First-principles data

PET-OMat-S (machine-learned potential) gives VNbTi2O8 (Pmmm, No. 47) (-1% (001) biaxial strain) a mean atomic volume of 11.0 A^3/atom.

DFT-r2SCAN gives Cd5Th3 (Cmcm, No. 63) a mean atomic volume of 27.0 A^3/atom.

MACE-MPA-0 (machine-learned potential) predicts that Nb2CuNaO6 (R3, No. 146) has a mean atomic volume of 12.1 A^3/atom.

DFT-PBEsol predicts that Pt3Ni3As2 (P-4m2) has a mean atomic volume of 13.4 A^3/atom.

PET-MAD-S 1.6 (machine-learned potential) gives MgPbSe2 (R3m) a mean atomic volume of 32.2 A^3/atom.

MACE-MPA-0 (machine-learned potential) predicts that WSnS4 (Imma) (-3% biaxial strain in the (001) plane) has a mean atomic volume of 21.3 A^3/atom.

DFT-PBE predicts that CoAl (P213) has a mean atomic volume of 12.1 A^3/atom.

DFT-r2SCAN predicts that TiHfN (Pm, No. 6) has a mean atomic volume of 13.8 A^3/atom.

DFT-PBE gives CuSn (R-3m, No. 166) a mean atomic volume of 19.9 A^3/atom. Measurements on CuSn (P63/mmc) find a volume of 19.33 Å³/atom (diffraction).

DFT (LDA) gives Ge2Sc2Te5 (Cm) a mean atomic volume of 27.5 A^3/atom.

MACE-MPA-0 (machine-learned potential) gives Al2SnSiO6 (R3, No. 146) a mean atomic volume of 10.2 A^3/atom.

DFT-PBE gives α-trisilicon tetranitride (P31c, No. 159) (+0.8% (10-10) biaxial strain) a mean atomic volume of 10.8 A^3/atom. In experiments on unstrained Si3N4 (P31c), the volume is 10.49 Å³/atom (diffraction).

DFT (LDA) gives NbTa2TiC4 (Cmmm, No. 65) (-1.6% (001) biaxial strain) a mean atomic volume of 10.3 A^3/atom.

DFT-PBE gives ordered Zr0.5Ti0.5H (Pmm2, No. 25) a mean atomic volume of 11.6 A^3/atom.

DFT-PBE predicts that Al2Cr3WC2 (P3m1, No. 156) has a mean atomic volume of 11.8 A^3/atom.

DFT-PBEsol predicts that t-hafnium(IV) oxide has a mean atomic volume of 10.7 A^3/atom. Experiment gives HfO2 (P21/c) a volume of 11.53 Å³/atom (diffraction).

PET-OMat-S (machine-learned potential) gives CoMn3N (R3m, No. 160) a mean atomic volume of 10.8 A^3/atom.

WC gives ordered Sn0.5Ge0.5 (P-3m1, No. 164) a mean atomic volume of 29.4 A^3/atom.

DFT (LDA) predicts that SnCa6GeO2 (P4/mmm, No. 123) (-1.2% (001) biaxial strain) has a mean atomic volume of 20.2 A^3/atom.

PET-OMat-S (machine-learned potential) predicts that ordered Mg0.5Zn0.5Te (P-4m2, No. 115) has a mean atomic volume of 32.0 A^3/atom.

PBE+D3(BJ) predicts that Bi2O2Se (bismuth oxyselenide) (I4/mmm, No. 139) (+3% strain applied along the [001] axis) has a mean atomic volume of 19.1 A^3/atom. In the lab, unstrained Bi2O2Se (I4/mmm) shows a volume of 18.49 Å³/atom (diffraction).

DFT-PBEsol gives Co (Fm-3m) a mean atomic volume of 10.4 A^3/atom. When it is measured, the volume is 11.17 Å³/atom (diffraction).

DFT-PBEsol predicts that delta-niobium(III) nitride has a mean atomic volume of 10.4 A^3/atom. Measurements on it find a volume of 10.50 Å³/atom (diffraction).

DFT-PBEsol gives CuNaSe (P4/nmm, No. 129) (-1% strain applied along the [110] axis) a mean atomic volume of 18.4 A^3/atom. Measurements on unstrained CuNaSe (P4/nmm) find a volume of 19.11 Å³/atom (diffraction).